Mg4Co5Si3 in Amm2; r²SCAN; largest local moment: 1.61 μ_B; saturation magnetisation μ_0M_s: 0.20 T; spin polarization ratio at the Fermi energy (absolute value): 17 %; energy gain of the FM state over the most stable alternative spin configuration: -10 meV per magnetic atom
Co4F15 in P1; r²SCAN+U; magnetic moment: 0.26 μ_B/atom
TlV(SO4)2 in C2/m; r²SCAN; calculated smallest valence-to-conduction band separation at the same k-point: 0.55 eV
BaPbLaFeO6 in Pc; r²SCAN+U; largest local moment: 3.95 μ_B; saturation magnetisation μ_0M_s: 0.00 T; energy gain of the FM state over the most stable alternative spin configuration: -58 meV per magnetic atom
Ba2ZnSb2 in Ibam; r²SCAN+rVV10; bulk elastic modulus: 37 GPa
YCo2Ni in R-3m; r²SCAN; ρ: 7.65 g/cm³; energy relative to the most stable decomposition products: 32 meV per atom; cohesive energy of the solid: 4.73 eV per atom; total density of states (TDOS) at E_F: 0.50 per eV per atom
LiLaGe in P63/mmc; r²SCAN; magnetic moment: 0.00 μ_B/atom
Mg2HfTiO6 in R3; r²SCAN; V/N: 10.8 Å³/atom
CsFeO2 in I-42d; r²SCAN linear response; mean-field T_N from linear-response exchange constants: 1626 K
dipotassium peroxide (KO) in Immm; PBE; formation energy per atom: -1.05 eV per atom; vs observed: K2O2 (Cmce): formation enthalpy -494.1 kJ/mol, or -1.28 eV/atom (298.15 K)
K3AuO in Pm-3m; rev-vdW-DF2; ρ: 3.84 g/cm³; energy relative to the most stable decomposition products: -3 meV per atom
MgOsSi in Pnma; r²SCAN; V/N: 15.4 Å³/atom
KBiO2 in P2/c; r²SCAN; V/N: 18.7 Å³/atom; vs observed: KBiO2 (C2/c): volume 18.92 Å³/atom (diffraction)
CaAuC3N3 in P-1; the learned potential PET-MAD, at its own relaxed structure and not DFT's; MLIP-relaxed volume: 19.08 Å³/atom; formation energy from a machine learning potential at its own optimized geometries: -0.164 eV per atom; energy relative to competing phases from a machine-learning potential at its own optimized geometries: 350 meV per atom
KBe2F5 in P31m; HSE06; calculated smallest valence-to-conduction band separation at the same k-point: 9.49 eV
MnOsP in P-6; r²SCAN; ρ: 11.33 g/cm³; energy relative to the most stable decomposition products: 47 meV per atom; cohesive energy of the solid: 5.34 eV per atom; total density of states (TDOS) at E_F: 0.34 per eV per atom